1. K2FeO4 in P-3m1: r²SCAN largest local moment 1.27 μB, spontaneous magnetization 0.00 T, energy of the lowest non-ferromagnetic order relative to the ferromagnetic state -2 meV per magnetic atom
2. T-CuLa₂O₄ in I4/mmm, #139: r²SCAN largest local moment 0.50 μB, spontaneous magnetization 0.00 T; vs experimental value: CuLa2O4 (Cmce): ordered moment = 0.6 μB (for Cu, neutron diffraction)
3. CeGe₂Rh₂ in I4/mmm, #139: r²SCAN largest local moment 0.94 μB, spontaneous magnetization 0.00 T, magnitude of the spin polarisation of the Fermi-level density of states 0.0 %, energy of the lowest non-ferromagnetic order relative to the ferromagnetic state -27 meV per magnetic atom; vs experimental value: ordered moment = 2.15 μB (for Ce)
4. Li5Co2Cr3O10 in P-1: GGA-PBE largest local moment 2.27 μB, spontaneous magnetization 0.20 T, energy of the lowest non-ferromagnetic order relative to the ferromagnetic state -76 meV per magnetic atom
5. MgO₄ScV in Imma, #74: r²SCAN largest local moment 1.52 μB, spontaneous magnetization 0.00 T
6. Cs₂Sb₂V in Ibam, #72: r2SCAN+rVV10 largest local moment 1.76 μB, spontaneous magnetization 0.00 T, energy of the lowest non-ferromagnetic order relative to the ferromagnetic state -1 meV per magnetic atom
7. CrO₆Re₂ in P4₂/mnm, #136: r²SCAN largest local moment 2.23 μB, spontaneous magnetization 0.00 T, magnitude of the spin polarisation of the Fermi-level density of states 0.0 %, energy of the lowest non-ferromagnetic order relative to the ferromagnetic state -59.6 meV per magnetic atom
8. Ge₅Li₂Mn₁₃ in R3m, #160: GGA-PBE largest local moment 2.95 μB, spontaneous magnetization 0.24 T, magnitude of the spin polarisation of the Fermi-level density of states 99 %
9. RbFe2F6 in Imm2: r2SCAN+U largest local moment 4.07 μB, spontaneous magnetization 0.09 T, energy of the lowest non-ferromagnetic order relative to the ferromagnetic state -81.7 meV per magnetic atom
10. Ag2FeO4 in Fd-3m: r2SCAN+rVV10 largest local moment 1.38 μB, spontaneous magnetization 0.00 T, energy of the lowest non-ferromagnetic order relative to the ferromagnetic state -11 meV per magnetic atom
11. CeNi₅Sb₃ in Cmcm, #63: r²SCAN (remark: the magnetic order is undecided) largest local moment 1.09 μB, spontaneous magnetization 0.10 T, magnitude of the spin polarisation of the Fermi-level density of states 6 %, energy of the lowest non-ferromagnetic order relative to the ferromagnetic state 1 meV per magnetic atom
12. KNiO₂ in C2/m, #12: r2SCAN+U (remark: the magnetic order is undecided) largest local moment 0.86 μB
13. CrLuO₃ in R3c, #161: r2SCAN+U largest local moment 2.39 μB, spontaneous magnetization 0.00 T, energy of the lowest non-ferromagnetic order relative to the ferromagnetic state -14 meV per magnetic atom; vs experimental value: CrLuO3 (Pnma): ordered moment = 2.51 μB (for Cr, 4.2 K)
14. FeMg₂O₆Ti in R3, #146: GGA-PBE largest local moment 1.57 μB, spontaneous magnetization 0.23 T, energy of the lowest non-ferromagnetic order relative to the ferromagnetic state 0.0 meV per magnetic atom
15. Mo₃O₆V in Pc, #7: r²SCAN largest local moment 1.48 μB, spontaneous magnetization 0.00 T, magnitude of the spin polarisation of the Fermi-level density of states 0.0 %
16. BaCuF₇Fe in Imma, #74: GGA-PBE largest local moment 3.74 μB, spontaneous magnetization 0.28 T, magnitude of the spin polarisation of the Fermi-level density of states 100 %, energy of the lowest non-ferromagnetic order relative to the ferromagnetic state 46 meV per magnetic atom
17. BaFe3O6 in Cmcm: r2SCAN+rVV10 (remark: the magnetic order is undecided) largest local moment 3.80 μB, spontaneous magnetization 0.33 T, energy of the lowest non-ferromagnetic order relative to the ferromagnetic state -60 meV per magnetic atom
18. Eu2C6HS in P3m1: r²SCAN largest local moment 6.73 μB, spontaneous magnetization 1.21 T, magnitude of the spin polarisation of the Fermi-level density of states 29 %, energy of the lowest non-ferromagnetic order relative to the ferromagnetic state 5 meV per magnetic atom
19. F₁₃Pd₂Tl₅ in Cmmm, #65: r²SCAN largest local moment 1.24 μB, spontaneous magnetization 0.00 T, energy of the lowest non-ferromagnetic order relative to the ferromagnetic state -329 meV per magnetic atom
20. LiMn2F6 in Cmmm: r2SCAN+U largest local moment 4.02 μB, spontaneous magnetization 1.01 T, magnitude of the spin polarisation of the Fermi-level density of states 100 %, energy of the lowest non-ferromagnetic order relative to the ferromagnetic state 8 meV per magnetic atom
21. BCoV in P-62m, #189: GGA-PBE largest local moment 0.54 μB, spontaneous magnetization 0.36 T, magnitude of the spin polarisation of the Fermi-level density of states 16 %, energy of the lowest non-ferromagnetic order relative to the ferromagnetic state 0.0 meV per magnetic atom
22. MnO₄Ru in P-42₁m, #113: r2SCAN+U largest local moment 3.04 μB, spontaneous magnetization 0.00 T, magnitude of the spin polarisation of the Fermi-level density of states 0.0 %
23. Ca₂Co₂Si in C2/c, #15: r²SCAN largest local moment 1.35 μB, spontaneous magnetization 0.00 T, magnitude of the spin polarisation of the Fermi-level density of states 0.0 %, energy of the lowest non-ferromagnetic order relative to the ferromagnetic state -55 meV per magnetic atom
24. BCoMo in P-62m, #189: r²SCAN largest local moment 1.11 μB, spontaneous magnetization 0.00 T, magnitude of the spin polarisation of the Fermi-level density of states 0.0 %, energy of the lowest non-ferromagnetic order relative to the ferromagnetic state -25 meV per magnetic atom